Calculated properties

Compound, Space group, System, Method, Remark, ΔE_f [eV/atom], lab value
SSe5Sn2Ta, No. 8, "sheet, 1-layer", HSE06+D3(BJ), doubtful: it includes the strain energy of another functional's geometry, -0.44, -
ordered Bi2S2.5Se0.5, No. 12, -, MS1, doubtful: it includes the strain energy of another functional's geometry, -0.23, -
CrMo2WPt4Pd4, Pmm2, -, MS1, doubtful: it includes the strain energy of another functional's geometry, -0.28, -
ordered GaP0.5Sb0.5, No. 31, -, PBEsol+D3(BJ), -, -0.15, -
ordered Hf0.5Zr0.5Ta0.25Nb0.75Sn, No. 5, -, r2SCAN meta-GGA, -, -0.39, -
AlInS2Se, No. 36, -, MS1, doubtful: it includes the strain energy of another functional's geometry, -0.83, -
ZnIn8, I4/mmm, -, DFT (PBEsol), -, 0.04, -
strontium iridium germanide (Sr2IrGe), No. 38, -, r2SCAN+SOC, doubtful: it includes the strain energy of another functional's geometry, -0.53, -
Co4Hf4In3Ir4Zn, No. 215, -, r2SCAN meta-GGA, doubtful: it includes the strain energy of another functional's geometry, -0.58, -
Sr-Ca compound Sr5Ca2, No. 12, -, HSE06 hybrid DFT, doubtful: it includes the strain energy of another functional's geometry, 0.01, -
calcium magnesium sulfide (Ca2MgS3), No. 164, -, PBEsol+D3(BJ), doubtful: it includes the strain energy of another functional's geometry, -2.11, -
strontium cobalt zinc phosphide (SrCoZnP), No. 129, -, MACE-MPA-0 (machine-learned potential), -, -0.58, -
hexagonal Ga2S3, -, -, GAM, doubtful: it includes the strain energy of another functional's geometry, -0.62, "Ga2S3 (Cc): formation enthalpy -516 kJ/mol (298 K, thermochemical tables)"
silver cadmium indium selenide (AgCdInSe3), No. 8, -, PBEsol+D3, doubtful: it includes the strain energy of another functional's geometry, -0.40, -
SrAg2Al2, P4/nmm, -, DFT (PBEsol), -, -0.27, -
PbBi2Te2Se2, P2/m, -, r2SCAN+rVV10, -, -0.39, -
AcOBr, P4/nmm, -, r2SCAN+D3(BJ)-ATM, -, -3.43, -
Ca-Mg-Al-Ga compound CaMg5AlGa, No. 15, -, HSE06 hybrid DFT, -, -0.12, -
PbSnPo2, R-3m, -, optB88-vdW, doubtful: it includes the strain energy of another functional's geometry, -0.24, -
Hf8Co4SnSb3, Cm, -, PET-OMat-S (machine-learned potential), -, -0.46, -
Ti-Al-Pt compound Ti2Al3Pt3, No. 59, -, r2SCAN+D3(BJ), -, -0.80, -
Mo-Pd compound MoPd4, No. 166, -, HSE06 hybrid DFT, doubtful: it includes the strain energy of another functional's geometry, -0.05, -
low-cristobalite BeF2, -, -, HSE06 hybrid DFT, -, -3.42, BeF2 (phase not stated): formation enthalpy -1026.8 kJ/mol (298 K)
Ti-Co-Ir-Rh compound Ti2CoIrRh2, No. 13, -, r2SCAN meta-GGA, -, -0.60, -